First-principles data

Task: estimate the r²SCAN+rVV10 result for Y2HfO5 (space group Cmcm, orthorhombic).
Answer: average volume per atom 15.4 Å³/atom

Task: estimate the HSE06 result for SrNb2O4 (space group Pbcm, orthorhombic).
Answer: average volume per atom 13.2 Å³/atom

Q: What does HSE06+D3 give for HfSeS (space group P3m1, trigonal)?
A: The average volume per atom is 22.5 Å³/atom.

Task: estimate the r²SCAN+rVV10 result for Ti2Bi (space group I4/mmm, tetragonal) (spin-restricted).
Answer: average volume per atom 20.1 Å³/atom

In the lab, NiWO4 (P2/c) shows a volume of 10.65 Å³/atom (diffraction).
Q: What does r2SCAN give for NiWO4 (nickel tungstate) (space group P21/c, monoclinic)?
A: The average volume per atom is 10.8 Å³/atom.

Q: What does r²SCAN+rVV10 give for MnIrO4 (space group Cmmm, orthorhombic)?
A: The average volume per atom is 10.0 Å³/atom.

When Pt7Cu (Fm-3m) is measured, the volume is 14.77 Å³/atom (diffraction).
Task: estimate the r2SCAN result for Pt7Cu (space group Fm-3m).
Answer: average volume per atom 14.9 Å³/atom

Q: What does r2SCAN give for Ca5Ga3 (space group I4/mcm, tetragonal)?
A: The average volume per atom is 29.1 Å³/atom.

Q: What does PBEsol give for IrIn5 (space group I4/mcm)?
A: The average volume per atom is 22.1 Å³/atom.

Experiment gives ZrSi (Cmcm) a volume of 17.49 Å³/atom (diffraction).
Q: What does r2SCAN give for β-ZrSi (space group Cmcm)?
A: The average volume per atom is 17.6 Å³/atom.

Q: What does HSE06 give for BaTe2 (barium ditelluride) (space group I4/mcm, tetragonal)?
A: The average volume per atom is 39.1 Å³/atom.

Q: What does r2SCAN give for BaGaAlO4 (space group C2, monoclinic)?
A: The average volume per atom is 15.4 Å³/atom.

Task: estimate the r2SCAN result for NdCdAsO (space group P4/nmm, tetragonal).
Answer: average volume per atom 20.1 Å³/atom

Q: What does r2SCAN give for CdZn4S5 (space group I-4)?
A: The average volume per atom is 20.6 Å³/atom.

Q: What does r²SCAN+U give for Cu2CoO4 (space group Fd-3m, cubic)?
A: The average volume per atom is 10.1 Å³/atom.

Q: What does r²SCAN+U give for Rb2CrO3 (space group P21/m, monoclinic)?
A: The average volume per atom is 19.2 Å³/atom.

Q: What does r2SCAN give for CaZnBi2 (space group I4/mmm, tetragonal)?
A: The average volume per atom is 27.8 Å³/atom.

Q: What does PBEsol give for Ta5V (space group Cmmm)?
A: The average volume per atom is 17.0 Å³/atom.

Q: What does r²SCAN+rVV10 give for Zn2AlO2N (space group Cmc21)?
A: The average volume per atom is 11.2 Å³/atom.

Q: What does r2SCAN give for Y3Ru2Ga9 (space group Immm, orthorhombic)?
A: The average volume per atom is 17.6 Å³/atom.

Task: estimate the r²SCAN+rVV10 result for SrCaTi2Ge2O10 (space group P21, monoclinic).
Answer: average volume per atom 12.3 Å³/atom

Q: What does r2SCAN give for ZrFe4Al8 (space group I4/mmm)?
A: The average volume per atom is 14.1 Å³/atom.

Experimentally, ScIn3 (Pm-3m) has a volume of 22.18 Å³/atom (diffraction).
Task: estimate the r2SCAN result for AuCu3-type ScIn3 (space group Pm-3m).
Answer: average volume per atom 22.6 Å³/atom

Q: What does r2SCAN give for Pb2ZrTiO6 (PZT 50/50) (space group Fm-3m, cubic)?
A: The average volume per atom is 13.2 Å³/atom.

Q: What does r2SCAN give for SrCa2AlN3 (space group P21/c, monoclinic)?
A: The average volume per atom is 15.3 Å³/atom.

Task: estimate the r2SCAN result for Zr4AuIn3 (space group P4/mmm, tetragonal).
Answer: average volume per atom 21.3 Å³/atom

As measured, In2S3 (I41/amd) has a volume of 23.49 Å³/atom (293 K, diffraction).
Q: What does r2SCAN give for In2S3 (space group I41/amd)?
A: The average volume per atom is 24.1 Å³/atom.

Q: What does HSE06+D3 give for Hg2CdTe3 (space group Cc, monoclinic)?
A: The average volume per atom is 33.5 Å³/atom.

Q: What does r²SCAN+U give for LiNiNbO4 (space group P4322, tetragonal)?
A: The average volume per atom is 10.8 Å³/atom.

Task: estimate the r2SCAN result for Zr2Ni6Cu (space group C2/m, monoclinic).
Answer: average volume per atom 12.8 Å³/atom

Experiment gives NaBaBi (P-62m) a volume of 36.16 Å³/atom (diffraction).
Q: What does HSE06 give for NaBaBi (space group P-62m)?
A: The average volume per atom is 37.1 Å³/atom.

As measured, Co9S8 (Fm-3m) has a volume of 14.39 Å³/atom (diffraction).
Task: estimate the r2SCAN result for pentlandite nonacobalt octasulfide.
Answer: average volume per atom 13.5 Å³/atom